Calculated properties

Compound & Symmetry & System & Method & Result & expt. \\
\hline
Al3PAs2 & P3m1 & at 1.5 GPa & PET-OMAD-S (machine-learned potential) & orientation-averaged phonon thermal conductivity at 300 K 42.48 W/m·K; lattice contribution to the thermal conductivity normal to the c axis at 300 K 46.69 W/m·K; c-axis phonon thermal conductivity κph at T = 300 K 34.06 W/m·K; average lattice thermal conductivity of the isotopically pure crystal at 300 K 42.48 W/m·K & - \\
MgZn2S3 & P3m1 & at 0.5 GPa & PET-OMAD-S (machine-learned potential) & orientation-averaged phonon thermal conductivity at 300 K 17.29 W/m·K; lattice contribution to the thermal conductivity normal to the c axis at 300 K 18.97 W/m·K; c-axis phonon thermal conductivity κph at T = 300 K 13.92 W/m·K; average lattice thermal conductivity of the isotopically pure crystal at 300 K 18.05 W/m·K & - \\
zinc-blende GaP & - & - & DFT-PBEsol & orientation-averaged phonon thermal conductivity at 300 K 103.1 W/m·K; average lattice thermal conductivity of the isotopically pure crystal at 300 K 115.4 W/m·K & thermal conductivity = 110 W/(m K) (298 K, undoped) \\
Zn3S2Te & I-4m2 & -1.5% uniaxial strain along [001] & PET-OMat-S (machine-learned potential) & orientation-averaged phonon thermal conductivity at 300 K 8.984 W/m·K; lattice contribution to the thermal conductivity normal to the c axis at 300 K 10.28 W/m·K; average lattice thermal conductivity of the isotopically pure crystal at 300 K 9.330 W/m·K & - \\
Cd3ZnS4 & Amm2 & - & PET-OMat-S (machine-learned potential) & orientation-averaged phonon thermal conductivity at 300 K 8.988 W/m·K; average lattice thermal conductivity of the isotopically pure crystal at 300 K 9.367 W/m·K & - \\
ordered Mg0.5Zn0.5O & R3m & -1.5% uniaxial strain along [11-20] & PET-OMat-S+D3(BJ) (machine-learned potential) & orientation-averaged phonon thermal conductivity at 300 K 43.06 W/m·K; lattice contribution to the thermal conductivity normal to the c axis at 300 K 48.96 W/m·K; c-axis phonon thermal conductivity κph at T = 300 K 31.26 W/m·K; average lattice thermal conductivity of the isotopically pure crystal at 300 K 47.08 W/m·K & - \\
ordered CdTe0.75S0.25 & P-43m & - & DFT (r2SCAN) & orientation-averaged phonon thermal conductivity at 300 K 4.005 W/m·K; average lattice thermal conductivity of the isotopically pure crystal at 300 K 4.052 W/m·K & - \\
GaAl6BN8 & P-4m2 & +1% biaxial strain in the (001) plane & PET-OMat-S (machine-learned potential) & orientation-averaged phonon thermal conductivity at 300 K 47.35 W/m·K; lattice contribution to the thermal conductivity normal to the c axis at 300 K 47.85 W/m·K; c-axis phonon thermal conductivity κph at T = 300 K 46.33 W/m·K; average lattice thermal conductivity of the isotopically pure crystal at 300 K 48.40 W/m·K & - \\
zinc-blende CdS & F-43m & - & PET-OMat-S (machine-learned potential) & orientation-averaged phonon thermal conductivity at 300 K 18.45 W/m·K; average lattice thermal conductivity of the isotopically pure crystal at 300 K 19.43 W/m·K & CdS (P63mc): thermal conductivity = 20 W/(m K) (283 K, handbook value) \\
hexagonal LiZnSb & - & - & DFT (r2SCAN) & orientation-averaged phonon thermal conductivity at 300 K 2.182 W/m·K; lattice contribution to the thermal conductivity normal to the c axis at 300 K 2.068 W/m·K; c-axis phonon thermal conductivity κph at T = 300 K 2.409 W/m·K; average lattice thermal conductivity of the isotopically pure crystal at 300 K 2.193 W/m·K & - \\
zinc-blende BeS & F-43m & +1% biaxial strain in the (110) plane & PET-OMat-S (machine-learned potential) & orientation-averaged phonon thermal conductivity at 300 K 146.5 W/m·K; average lattice thermal conductivity of the isotopically pure crystal at 300 K 156.8 W/m·K & - \\
orthorhombic Ga2Se3 & Imm2 & - & PET-MAD-S 1.6 (machine-learned potential) & orientation-averaged phonon thermal conductivity at 300 K 7.717 W/m·K; average lattice thermal conductivity of the isotopically pure crystal at 300 K 7.980 W/m·K & Ga2Se3 (defect zinc blende, F-43m): thermal conductivity = 0.51 W/(m K) (lattice part) \\
InGa5As6 & Pmm2 & - & PET-OMat-S (machine-learned potential) & orientation-averaged phonon thermal conductivity at 300 K 15.47 W/m·K; average lattice thermal conductivity of the isotopically pure crystal at 300 K 15.61 W/m·K & - \\
B1 MgSe & - & -0.75% uniaxial strain along [111] & DFT-PBEsol & orientation-averaged phonon thermal conductivity at 300 K 11.68 W/m·K; lattice contribution to the thermal conductivity normal to the c axis at 300 K 11.53 W/m·K; c-axis phonon thermal conductivity κph at T = 300 K 11.97 W/m·K; average lattice thermal conductivity of the isotopically pure crystal at 300 K 12.04 W/m·K & - \\
ZrSiO4 & I4_1/amd & +1% biaxial strain in the (110) plane & PET-OMat-S+D3(BJ) (machine-learned potential) & orientation-averaged phonon thermal conductivity at 300 K 17.88 W/m·K; lattice contribution to the thermal conductivity normal to the c axis at 300 K 16.61 W/m·K; c-axis phonon thermal conductivity κph at T = 300 K 20.42 W/m·K; average lattice thermal conductivity of the isotopically pure crystal at 300 K 18.21 W/m·K & unstrained ZrSiO4 (zircon, I41/amd): thermal conductivity = 5.02 W/(m K) (ceramic, 298 K), thermal conductivity = 0.0401 W/(cm K) (single crystal, in the basal plane, 318.7 K, natural crystal with some impurity), thermal conductivity = 0.0392 W/(cm K), or 3.92 W/(m K) (single crystal, along c, 318.8 K, natural crystal with some impurity) \\
AlBP2 & P3m1 & at 3 GPa & PET-OMAD-S (machine-learned potential) & orientation-averaged phonon thermal conductivity at 300 K 60.53 W/m·K; lattice contribution to the thermal conductivity normal to the c axis at 300 K 65.19 W/m·K; c-axis phonon thermal conductivity κph at T = 300 K 51.20 W/m·K; average lattice thermal conductivity of the isotopically pure crystal at 300 K 61.51 W/m·K & - \\